Computed values

Task: estimate the DFT (r2SCAN) result for MnNiSb₂ in P3̄m1, #164.
Answer: bulk modulus 78 GPa

Q: What does hybrid DFT (HSE06) give for Ca₂Si₅N₈ in Cc, #9?
A: The theoretical band gap is 4.7 eV.
In experiments on it, the band gap is 4.96 eV (monoclinic, powder, diffuse reflection spectroscopy).

Task: estimate the Boltzmann equation in r²SCAN, with Li's mass set to 23 result for zabuyelite (Li2CO3) in C2/c (temperature: 300, mass of: Li, mass: 23.0).
Answer: share of the lattice thermal conductivity that is tunnelling between modes at 300 K by the Boltzmann equation in r2SCAN, with one element's mass changed 9.26 %, share of the heat-carrying phonons' scattering that is by four-phonon collisions at 300 K by the Boltzmann equation in r2SCAN, with one element's mass changed 30.2 %, free path beyond which half of the heat is carried at 300 K by the Boltzmann equation in r2SCAN, with one element's mass changed 22.5 nm, lattice thermal conductivity along a at 300 K by the Boltzmann equation in r2SCAN, with one element's mass changed 6.75 W/(m K), lattice thermal conductivity along b at 300 K by the Boltzmann equation in r2SCAN, with one element's mass changed 5.44 W/(m K) and lattice thermal conductivity along c at 300 K by the Boltzmann equation in r2SCAN, with one element's mass changed 3.57 W/(m K)

Task: estimate the strained cells' stresses (r²SCAN+rVV10) result for CdZn₃O₄ in P4̄3m, #215.
Answer: longitudinal modulus, as AMSET was given it 181 GPa